Calculated properties

At the DFT-HSE06 level, MgGeN2 [P3m1, no. 156] shows a calculated band-gap energy of 1.3 eV. Experiment gives MgGeN2 (Pna21) a band gap of 4.28 eV (film, optical transmittance).
According to DFT (LDA), Pb4SSe3 [Pmm2, no. 25] (remark: doubtful) has a calculated band-gap energy of 0.0 eV.
According to vdW-DF-C09, In3AlP2As2 [Cm, no. 8] has a calculated band-gap energy of 0.6 eV.
According to HSE06@PBE, PHF2 [P212121, no. 19] (-1.5% biaxial strain in the (001) plane) has a calculated band-gap energy of 4.1 eV.
At the DFT-PBEsol level, Y4AgHg2In [R-3m] (+3.38% shear strain between [0001] and [11-20]) shows a calculated band-gap energy of 0.0 eV.
At the HSE06@PBE level, Zn2SeTe [P3m1, no. 156] shows a calculated band-gap energy of 1.2 eV. As measured, ZnSe0.5Te0.5 (alloy, F-43m) has a band gap of 2.3 eV.
According to revTPSS, CaFCl [F-43m] has a calculated band-gap energy of 6.5 eV.
At the DFT-PBEsol level, an ultrathin sheet of GeWTe3 (remark: doubtful: the gap is so narrow that the bands may be crossed or inverted) shows a calculated band-gap energy of 0.1 eV.
According to HSE06@PBE, LaAgO2 [R-3m, no. 166] has a calculated band-gap energy of 4.3 eV.
At the PBE0 level, GeTiO4 [F-43m, no. 216] shows a calculated band-gap energy of 6.8 eV.
According to DFT-PBE, an ultrathin sheet of HfPtS2Te2 (-0.75% uniaxial strain along a shortest lattice vector) has a calculated band-gap energy of 0.0 eV.
According to DFT-PBEsol, Fe2PtNi [P2/m] (-1.5% uniaxial strain along [010]) has a calculated band-gap energy of 0.0 eV.
According to GW (G0W0@PBE), BHfN2Cl [I-4m2, no. 119] has a calculated band-gap energy of 4.2 eV.
According to PBE0@PBE, PbCd2SSe2 [P-3m1, no. 164] (+2.4% biaxial strain in the (0001) plane) has a calculated band-gap energy of 1.4 eV.
According to DFT-r2SCAN, Pd7Se2 [P21/c] (-3.6% biaxial strain in the (010) plane) has a calculated band-gap energy of 0.0 eV.
According to PBE+D3, Au3Ag3Sn2 [Pm, no. 6] has a calculated band-gap energy of 0.0 eV.
According to DFT-HSE06, TiSiO4 [Cmmm, no. 65] (on the lattice of SnSiO4) has a calculated band-gap energy of 2.4 eV.
At the HSE06@PBE level, BiBr3 [P-3] shows a calculated band-gap energy of 3.5 eV.
At the DFT-r2SCAN level, Ag3BO3 [R32] (+1.2% uniaxial strain along [0001]) shows a calculated band-gap energy of 0.0 eV.
According to DFT-HSE06, ScIn2Al3N6 [P31m, no. 157] has a calculated band-gap energy of 3.3 eV.
According to DFT-r2SCAN, KLaHf2O6 [Amm2, no. 38] has a calculated band-gap energy of 4.1 eV.
According to DFT-HSE06, an ultrathin sheet of H3OF has a calculated band-gap energy of 9.0 eV.
At the HSE06@PBE level, MgZn3O4 [P3m1, no. 156] (+1% biaxial strain in the (0001) plane, other dimensions held) shows a calculated band-gap energy of 2.8 eV. Experiment gives Mg0.25Zn0.75O (alloy, wurtzite, P63mc) a band gap of 3.8 eV (film, 300 K, optical absorption).
According to DFT-PBEsol, SrCaF4 [P4/mmm, no. 123] has a calculated band-gap energy of 6.6 eV.
According to DFT-PBEsol, rock-salt SnS [Fm-3m, no. 225] has a calculated band-gap energy of 0.0 eV. Measurements on SnS (orthorhombic distorted rocksalt) find a band gap of 1.1 eV.
At the HSE06@PBE level, elpasolite Cs2AgSbCl6 (+2% biaxial strain in the (110) plane) shows a calculated band-gap energy of 2.1 eV.
At the DFT-PBEsol level, Na4SnO3 [Cc, no. 9] shows a calculated band-gap energy of 1.8 eV.
According to DFT-HSE06, Sn3Si [P-4m2, no. 115] has a calculated band-gap energy of 0.3 eV.
At the DFT-PBEsol level, Ga2PAs [P3m1, no. 156] (+3% biaxial strain in the (0001) plane) shows a calculated band-gap energy of 0.4 eV. In experiments on unstrained GaP0.5As0.5 (alloy, F-43m), the band gap is 2.05 eV.
At the DFT-PBEsol level, Mg2AgCd [Fm-3m] (at 8 GPa) shows a calculated band-gap energy of 0.0 eV.
At the DFT (LDA) level, rutile MoO2 (-3% uniaxial strain along [110], other dimensions held) shows a calculated band-gap energy of 0.0 eV.
At the HSE06@PBE level, In4SeS3 [P-3m1, no. 164] (P-3m1 order with 17% unlike pairs) shows a calculated band-gap energy of 1.4 eV.